DFT results

| Compound | Symmetry | Theory | Remark | Atomic volume [Å^3/atom] | measured |
|---|---|---|---|---|---|
| zinc-blende cadmium selenide | F-43m, cubic | PBEsol+D3 | - | 27.6 | CdSe (P63mc): volume 28.05 Å³/atom (diffraction) |
| orthorhombic ordered Ba0.5Sr0.5CuGe3 | Amm2, orthorhombic | r2SCAN meta-GGA | - | 20.6 | - |
| trigonal Al2Ge2O8Sr | P-3, trigonal | r2SCAN meta-GGA | - | 14.6 | - |
| rhombohedral Cr9Mo2W2 | R3m, rhombohedral | r²SCAN+rVV10 | - | 12.8 | - |
| trigonal Nb4O15Sr5 | P-3m1, trigonal | HSE06 hybrid DFT | - | 13.3 | Nb4O15Sr5 (P-3c1): volume 13.30 Å³/atom (293 K, diffraction) |
| tetragonal GaI5Rb4 | I4, tetragonal | r2SCAN meta-GGA | - | 48.3 | - |
| Cu3AgSi2Se6 | P1 | r2SCAN meta-GGA | - | 21.7 | - |
| monoclinic HfS2Se4SnZr | Cm, monoclinic | r²SCAN+D3(BJ) | - | 24.6 | - |
| monoclinic ordered BeHg4Se3Te0.5S1.5 | C2, monoclinic | r2SCAN meta-GGA | - | 26.3 | - |
| trigonal CaCl6CsSb | P312, trigonal | HSE06 hybrid DFT | - | 37.4 | - |
| BaPtGa2 | R-3m | DFT (PBEsol) | - | 23.4 | - |
| orthorhombic Hf3Se | Cmcm, orthorhombic | DFT (PBEsol) | - | 19.5 | - |
| tetragonal ordered In0.5Ga0.25Al0.25Te | I-42m, tetragonal | DFT (PBEsol) | - | 28.7 | - |
| gray As | R-3m | PET-OMat-S+D3(BJ) (machine-learned potential) | - | 21.1 | volume 21.52 Å³/atom (299 K, diffraction) |
| monoclinic As4PdPt3Zr3 | Cm, monoclinic | DFT (PBEsol) | - | 20.3 | - |
| Mg2Sc2Pd3Pt9 | I4/mmm | MACE-MPA-0 (machine-learned potential) | - | 16.0 | - |
| monoclinic AlMg2NaS3Se | Cm, monoclinic | HSE06 hybrid DFT | - | 23.5 | - |
| tetragonal TiV | P4/nmm, tetragonal | TM | - | 15.2 | - |
| η-AuSn4 | Ccce, orthorhombic | vdW-DF3-opt2 | - | 25.7 | AuSn4 (Aea2): volume 24.84 Å³/atom (diffraction) |
| orthorhombic palladium | Cmcm, orthorhombic | PET-MAD-S 1.6 (machine-learned potential) | - | 14.9 | Pd (Fm-3m): volume 14.75 Å³/atom (diffraction) |
| rhombohedral ordered In0.25Ga0.75As0.25Sb0.75 | R3m, rhombohedral | DFT (PBEsol) | - | 28.5 | - |
| trigonal BaInO6Te | P312, trigonal | r2SCAN meta-GGA | - | 16.3 | - |
| Sc2CoGa | Fm-3m | DFT (PBEsol) | not the ground state | 16.4 | - |
| monoclinic Co2Ni2PtRh3 | Cm, monoclinic | PET-OMat-S (machine-learned potential) | - | 12.8 | - |
| Ru2Ir2CuAl3 | R-3m | PET-OMAD-S (machine-learned potential) | - | 13.1 | - |
| trigonal Cu4NaS4 | P-3m1, trigonal | CHGNet 0.3.0 (machine-learned potential) | - | 17.0 | - |
| tetragonal BaEu3O10Ti4 | I4/mmm, tetragonal | MACE-MPA-0 (machine-learned potential) | - | 13.9 | - |
| CaCuAl | I4/mmm | DFT (PBEsol) | - | 21.0 | - |
| tetragonal B2RuTi2 | P4/mbm, tetragonal | SevenNet-l3i5 (machine-learned potential) | - | 11.2 | - |
| orthorhombic BrCa4Cl3F2H2 | Fmm2, orthorhombic | HSE06+D3(BJ) | - | 16.9 | - |
| tetragonal ordered CsZn0.75Cd0.25As | I-42m, tetragonal | HSE06 hybrid DFT | - | 30.3 | - |
| BiSbS3 | C2/m | r²SCAN+D3(BJ) | - | 25.4 | - |